Calculated properties

hexagonal Sc5Si3 (P6_3/mcm, hexagonal)
functional: MS2
atomic volume: 19.5 A^3/atom

orthorhombic Mg2GeSe4 (Pnma, orthorhombic)
functional: HSE06 hybrid DFT
formation energy per atom: -0.97 eV per atom

Mg3Sb2 (P-3m1)
functional: HSE06, corrected for spin-orbit coupling
computed band gap Eg: 0.46 eV
expt.: band gap = 0.82 eV (0 K)

orthorhombic Cs2MgGe3Se8 (P2_12_12_1, orthorhombic)
functional: DFT (PBEsol)
atomic volume: 30.8 A^3/atom
expt.: volume = 30.95 Å³/atom (293 K, diffraction)

HoIr (Pm-3m)
functional: RPBE
remark: 4f moments left out
Ir spin moment: 0.00 μB

orthorhombic Ba2YInTe5 (Cmc2_1, orthorhombic)
functional: RPBE
computed band gap Eg: 0.86 eV
expt.: band gap = 1.36 eV (powder, diffuse reflectance)

orthorhombic Pb4V2O4(Se2O5)(SeO3)4 (Fdd2, orthorhombic)
functional: r2SCANh
atomic volume: 15.2 A^3/atom
expt.: volume = 15.07 Å³/atom (296 K, diffraction)

stibnite antimony(III) sulfide
functional: rev-vdW-DF2
speed of sound for longitudinal waves: 3.37 km s⁻¹
shear sound velocity: 1.90 km s⁻¹
θD: 209 K
expt.: Debye temperature = 310 K (orthorhombic)

cubic Ru3Sn7 (Im-3m, cubic)
functional: r2SCANh
atomic volume: 20.5 A^3/atom
expt.: volume = 20.46 Å³/atom (293 K, diffraction)

monoclinic K2CuGa3Se6 (C2/c, monoclinic)
functional: PBE+D3
formation energy per atom: -0.80 eV per atom

orthorhombic strontium tetraborate (Pmn2_1, orthorhombic)
functional: B3LYP
length of lattice vector a: 10.814 Å
unit-cell parameter b: 4.459 Å
cell length c: 4.267 Å
expt.: a = 10.724, b = 4.447, c = 4.239 Å (diffraction, on the paper's own axes)

jacobsite (manganous ferrite)
functional: PBE0
ε∞: 5.24

trigonal cerous oxide (P-3m1, trigonal)
functional: rVV10
computed band gap Eg: 0.00 eV
expt.: band gap = 2.4 eV

orthorhombic dicalcium germanide (Pnma, orthorhombic)
functional: r2SCAN meta-GGA
length of lattice vector a: 7.654 Å
unit-cell parameter b: 4.832 Å
cell length c: 9.015 Å
expt.: a = 7.734, b = 4.834, c = 9.069 Å (diffraction, on the paper's own axes)

tetragonal scheelite bismuth orthovanadate
functional: LAK
atomic volume: 13.2 A^3/atom
expt.: BiVO4 (Pbcn): volume = 13.46 Å³/atom (diffraction)

cubic MnPd (Pm-3m, cubic)
functional: revPBE+D3
remark: in its own antiferromagnetic order
total magnetic moment per atom: 0.00 μB/atom

monoclinic BaGa2Ge2O8 (P2_1/c, monoclinic)
functional: r2SCAN+rVV10
atomization energy per atom: 5.26 eV per atom

alpha-manganese monosulfide
functional: r2SCAN+D3
remark: D3 may have made this false; in its own antiferromagnetic order
total magnetic moment per atom: 0.00 μB/atom

orthorhombic molybdenum(II) iodide (Cmce, orthorhombic)
functional: rev-vdW-DF2
atomic volume: 34.9 A^3/atom
expt.: volume = 34.64 Å³/atom (diffraction)

Cs2HfF6 (P-3m1)
functional: SCAN
formation energy per atom: -3.72 eV per atom

monoclinic Cs2Hg3I8 (Cm, monoclinic)
functional: AM05
remark: it relaxed far from the starting structure
length of lattice vector a: 7.659 Å
unit-cell parameter b: 22.501 Å
cell length c: 8.475 Å
angle β between lattice vectors a and c: 109.51 degrees

rock-salt HfN (Fm-3m)
functional: vdW-DF-cx
formation energy per atom: -1.93 eV per atom
expt.: formation enthalpy = -88.2 kcal/mol (B1, 298 K)

cubic silicon diphosphate (Pa-3, cubic)
functional: r2SCAN+rVV10
remark: the highest of several
zone-centre longitudinal optic mode frequency: 1350 cm-1

InVO4 (Cmcm), on the r2SCAN structure
functional: r2SCAN with independent particles and HSE06's gap, where absorption reaches 1 per μm
computed Eg,opt: 4.97 eV